DFT results

Within rev-vdW-DF2, MgMoTe2Cl2 (#156) is found to have a crystallographic density Dx of 5.07 g/cm^3 and an energy above the lowest-energy combination of other phases of 16 meV atom⁻¹.
tellurium monoiodide (#166) was studied in DFT (r2SCAN), where its cell volume per atom equals 38.2 Å³/atom. As measured, TeI (P-1) has a volume of 38.50 Å³/atom (diffraction).
Ti5CuSb3 (P63/mcm) was studied in PBEsol, quasi-harmonic to first order, where its DFT-PBEsol average linear TEC in the range 300–1000 K equals 11.3 ppm/K, its mean linear thermal expansivity at 300 K calculated with the PBEsol functional equals 10.5 ppm/K, its PBEsol Grüneisen parameter γ at 300 K equals 1.78 and its isochoric thermal pressure coefficient at 300 K calculated with the PBEsol functional equals 4.08 MPa/K.
BaAlSnH (#156) was studied in derived from G0W0 from r²SCAN, where its one-shot GW band gap equals 1.19 eV.
Within a calculation of effective masses (r²SCAN on HSE06+D3's structure, without spin-orbit coupling), ScAlSe3 (Ama2) is found to have a mean hole effective mass mh* of 0.55 m_e, an electron effective mass for density of states calculations of 2.16 m_e, an electron effective mass in the lightest direction of 0.35 m_e, an electron effective mass in the heaviest direction of 25.67 m_e, a vertical energy gap from the conduction band edge to the next band up of 0.09 eV and a hole density-of-states effective mass of 0.75 m_e.
Within r²SCAN+rVV10, SrPt2As2 (#139) is found to have a heat of formation of -0.73 eV per atom.
LaThN2Br (#156) was studied in r²SCAN+rVV10, where its net spin moment equals 0.00 Bohr magnetons per atom.
YIr3C (#221) was studied in DFT (PBEsol), where its net spin moment equals 0.00 Bohr magnetons per atom.
LiRuIn2 (#216) was studied in DFT (r2SCAN) (remark: the magnetic order is undecided), where its highest magnetic moment on any atom equals 0.34 μB, its saturation magnetisation μ_0M_s equals 0.00 T, its magnitude of the spin polarization at the Fermi level equals 0.0 % and its ferromagnetic stabilization energy relative to the lowest competing magnetic order equals -1.2 meV per magnetic atom.
Within r²SCAN+rVV10, K2GaAlTe4 (#5) is found to have a net spin moment of 0.00 Bohr magnetons per atom.
Within DFT (r2SCAN), AlReO5 (#9) is found to have a cell volume per atom of 13.4 Å³/atom.
Within DFT (r2SCAN), ruthenium monoboride (#187) is found to have an average C_abs/V of a small sphere in water (λ = 700–1350 nm) of 6.1 μm² per μm³ and an average C_abs/V of a small sphere in water (λ = 400–700 nm) of 12.7 μm² per μm³.
Zn(HSO4)2 (P21/c) was studied in hybrid DFT (HSE06), where its calculated Eg equals 7.12 eV.
Within DFT (r2SCAN), sodium niobium oxide (#160) is found to have a static relative permittivity of 57.0. As measured, NaNbO3 (Pbcm) has a static permittivity of 260 (298 K, at 1 kHz).
Within r²SCAN, from the Fermi surface, Ta2NbO3 (P4/mmm) is found to have a mean intraband plasma frequency of 5.28 eV.
Within DFT (r2SCAN), KSiBH6 (#160) is found to have a heat of formation of -0.25 eV per atom.